Computed values

Q: What does r²SCAN give for ordered Ta₀.₄Nb₀.₆N in R3̄m (at p = 20 GPa)?
A: The electronic DOS in a window of about ±0.2 eV centered on the Fermi energy is 0.407 states/eV per atom.

Task: estimate the MACE-MPA-0 (machine-learned potential) result for CuZn₃O₄ in Pm.
Answer: cell volume per atom 12.3 A^3/atom

Task: estimate the PBE result for FeAl in Pm-3m (-2% biaxial strain in the (110) plane).
Answer: electronic DOS in a window of about ±0.2 eV centered on the Fermi energy 1.032 states/eV per atom, ⟨v_F⟩ 3.294 10⁵ m/s, spin polarization near the Fermi level -71.72 % and maximum site-projected spin moment 0.720 μB
Experimentally, unstrained FeAl (Pm-3m) has an ordered moment of 0 μB (for Fe).

Task: estimate the PBE result for Ga₃Al₂As₄Bi in R3m.
Answer: formation enthalpy -0.28 eV atom⁻¹

Q: What does LDA give for CdGe₂SiTe₅ in P3m1 (-0.8% equibiaxial strain in (0001)) (remark: doubtful)?
A: The E_strained − E_unstrained is 0.501 meV/atom.

Task: estimate the PBE result for lithium cesium chromate in F4̄3m.
Answer: cell volume per atom 19.9 A^3/atom

Q: What does HSE06@PBE give for tetragonal germanium oxide (strained +3.38% in shear between [110] and [001])?
A: The theoretical VBM–CBM gap is 3.42 eV.
Experimentally, unstrained GeO2 (rutile, P42/mnm) has a band gap of 4.68 eV (10 K, optical absorption).

Task: estimate the LDA result for RhNiAl₂ in P4/mmm.
Answer: electronic DOS in a window of about ±0.2 eV centered on the Fermi energy 0.417 states/eV per atom and ⟨v_F⟩ 4.825 10⁵ m/s

Q: What does PET-OMAD-S (machine-learned potential) give for NbW₂Mo in C2/m (C2/m chemical order, 67% hetero-pairs)?
A: The formation enthalpy is -0.04 eV atom⁻¹.

Task: estimate the PBE result for Ba2TiZrO6 in P4/mmm.
Answer: density 5.960 g/cm³, average nearest-neighbor distance 2.200 angstrom, unit-cell edge length a 4.153 angstrom, lattice parameter c 8.235 angstrom and avg. NN distance at the Zr site (6 neighbors) 2.103 angstrom

Task: estimate the SevenNet-l3i5 (machine-learned potential) result for In3Ga2As2Sb3 in Cm (-0.75% uniaxial strain along [100]).
Answer: E_strained − E_unstrained 0.283 meV/atom and tension-positive uniaxial stress -0.388 GPa

Task: estimate the PBEsol result for InSc2BN4 in Cm.
Answer: lowest ω_opt(Γ) (< 0 if imaginary) -459.6 cm^-1